With vdW-DF-cx, we obtain for a 2D slab of GeSb2S4 (ε_biax = -1% in plane) (remark: doubtful) an ionization potential (IP) of 5.9 eV. Calculations on a sheet of InTe with DFT-PBEsol yield an E_vac − E_CBM of 3.8 eV. With DFT-PBE, we obtain for Ru2Co3Al5 [P-6m2] an electronic density of states near the Fermi level (within about 0.2 eV) of 0.844 states/eV per atom, a spin polarisation near the Fermi level of -13.05 % and a largest local magnetic moment (spin contribution) of 1.014 μ_B. Calculations on hcp Co [P63/mmc] (-0.8% biaxial strain in the (0001) plane) with WC (remark: doubtful) yield an avg. Fermi velocity v_F of 3.579 10⁵ m/s. Calculations on CuS [P42/mmc] with SCAN (remark: doubtful: it includes the strain energy of another functional's geometry) yield a ΔH_f of -0.2 eV per atom. When CuS (hexagonal, P63/mmc) is measured, the formation enthalpy is -53 kJ/mol, or -0.275 eV/atom. Calculations on GaAl5Sb3As3 [P3m1, no. 156] with PET-OMat-S (machine-learned potential) yield a G_Hill of 32.00 GPa, a VRH-averaged elastic modulus E of 80.40 GPa, a single-crystal elastic constant C11 of 101.3 GPa, a single-crystal elastic constant C12 of 33.54 GPa, a single-crystal elastic constant C13 of 27.98 GPa and a single-crystal elastic constant C33 of 113.1 GPa. Calculations on TaTiC2 [R-3m, no. 166] with PET-OMAD-S (machine-learned potential) yield a volume of 10 Å^3/atom. Calculations on MgHfSi2O7 [C2] (+3% uniaxial strain along [010], other dimensions held) with MACE-MPA-0 (machine-learned potential) yield an energy difference ΔE with respect to the unstrained lattice of 7.563 meV/atom and a uniaxial stress (+ tensile, − compressive) of 6.731 GPa. With PET-OMat-S+D3(BJ) (machine-learned potential), we obtain for Ga2SiTe [P3m1, no. 156] a volume of 26 Å^3/atom. Calculations on marcasite-type OsSb2 with optB88-vdW yield a volume of 23 Å^3/atom. In the lab, it shows a volume of 21.24 Å³/atom (298 K, diffraction). Calculations on BiSbSeTe2 [P2/m, no. 10] with MACE-MPA-0+D3(BJ) (machine-learned potential) yield a ΔH_f of -0.3 eV per atom. Calculations on Li3As [P6_3/mmc, no. 194] with PET-OMat-S (machine-learned potential) yield a bulk modulus B of 35 GPa. Calculations on Zr2SnPtS8 [C2/m, no. 12] (ordered C2/m structure with 33% unlike-atom pairs) with PET-OMat-S (machine-learned potential) yield a ΔH_f of -0.9 eV per atom. With PET-OMAD-S (machine-learned potential), we obtain for PbZnSSe [R3m, no. 160] a lowest optical-branch frequency at the BZ center (negative for an imaginary mode) of 28.96 cm^-1. Calculations on ScInNb2O8 [P2, no. 3] (+1.5% shear deformation between [001] and [010]) with DFT-PBEsol yield a calculated direct gap E_g,dir of 3.381 eV. Calculations on KBiHf2O6 [P4/mmm, no. 123] with DFT-PBEsol yield a ΔH_f of -2.7 eV per atom. With rev-vdW-DF2, we obtain for B1 CdS (remark: doubtful: the gap is so narrow that the bands may be crossed or inverted) a calculated direct gap E_g,dir of 1.591 eV. Experimentally, CdS (wurtzite, P63mc) has a band gap of 2.42 eV (at Γ). Calculations on In2GaYN4 [Pm, no. 6] with DFT (LDA) yield a directional harmonic mean hole mass ⟨1/m_h*⟩⁻¹ of 1.942 mₑ. Calculations on BiMnS3 [C2/m, no. 12] with rev-vdW-DF2 yield a conduction-band effective mass of 0.59 mₑ. Calculations on MgSnO2 [P4mm, no. 99] with r²SCAN+rVV10 yield a conduction-band effective mass of 0.52 mₑ. Calculations on NbMoTe4 [P-6m2, no. 187] with rev-vdW-DF2 yield a ΔH_f of -0.3 eV per atom. Calculations on CoIr3Sn4 [R3, no. 146] with DFT-PBEsol yield a ρ_calc of 13.76 g cm⁻³, an average distance from each atom to its closest neighbor of 2.676 angstrom, a lattice parameter along the a axis of 7.246 angstrom, a lattice parameter c of 8.840 angstrom and an avg. NN distance at the Ir site (13 neighbors) of 2.935 angstrom. Calculations on Sn2Si4C5Ge [Pm, no. 6] with DFT (LDA) (remark: doubtful: it includes the strain energy of another functional's geometry) yield a ΔH_f of 0.3 eV per atom. Calculations on TaTi2C3 [Immm, no. 71] with DFT-PBE yield a ΔH_f of -0.9 eV per atom. Calculations on KLaTi2O6 [P4/mmm, no. 123] (+2% (001) biaxial strain, out-of-plane dimension fixed) with PET-OMAD-S (machine-learned potential) yield an energy difference ΔE with respect to the unstrained lattice of 8.536 meV/atom and an avg. in-plane stress (+ = tension) of 6.851 GPa. Calculations on SnGe4STe4 [R3m, no. 160] (uniaxial strain ε = +0.5% along [11-20]) with rev-vdW-DF2 yield a lattice parameter along the a axis of 4.193 angstrom, a lattice parameter c of 53.37 angstrom, a ρ_calc of 5.816 g cm⁻³, an average distance from each atom to its closest neighbor of 2.823 angstrom, a minimum first-shell distance around Te of 2.840 angstrom and a longest Te bond length in the first coordination shell of 3.220 angstrom. Calculations on ScIn2GaO6 [R3, no. 146] (uniaxial strain ε = -2% along [1-100]) with DFT (LDA) yield a conduction-band effective mass of 0.29 mₑ. With DFT-PBEsol, we obtain for cubic ScN (+2.4% (001) biaxial strain, out-of-plane dimension fixed) a calculated energy gap of 0.0 eV. As measured, unstrained ScN (rock salt, Fm-3m) has a band gap of 1.2 eV (ARPES). Calculations on NaAgS [Pnma] (at 8 GPa) with HSE06+D3(BJ) yield a calculated direct gap E_g,dir of 1.292 eV. Calculations on BaTe2 [I4/mcm, no. 140] (biaxially strained by -1% in the (001) plane) with DFT-PBEsol yield a lowest optical-branch frequency at the BZ center (negative for an imaginary mode) of -35.52 cm^-1. Calculations on half-Heusler MgCuBi [F-43m, no. 216] with DFT-PBEsol yield a bulk modulus B of 65 GPa. With BLYP, we obtain for Ta2O5 [Pmmn, no. 59] (lattice parameters set to V2O5 values) (remark: doubtful: it relaxed to a cell whose proportions differ from the given one's by over 8%) a conduction-band effective mass of 1.33 mₑ.